First-principles data

Measurements on KSbS2 (C2/c) find a band gap of 1.67 eV (polycrystal, 300 K, database entry flagged as not calculated) and a density of 3.19 g/cm³ (direct density measurement). Within HSE, KSbS2 (space group C2/c) is found to have a computed minimum vertical gap between the valence and conduction bands of 2.37 eV, a computed energy gap including spin-orbit interaction of 2.27 eV, a mass per unit volume of 3.07 g/cm³ and a ΔE vs. competing phases of -37 meV atom⁻¹.
Within r²SCAN, In5IrSm3 (space group P-62m) is found to have a mass per unit volume of 8.84 g/cm³, a ΔE vs. competing phases of 69 meV atom⁻¹ and a DOS at the Fermi level of 0.47 per eV per atom.
GaZnCdAsS2 (space group P3m1) was studied in r²SCAN, where its heat of formation equals -0.7 eV atom⁻¹.
Within HSE, Na2H3IO6 (space group R3) is found to have a computed minimum vertical gap between the valence and conduction bands of 5.08 eV.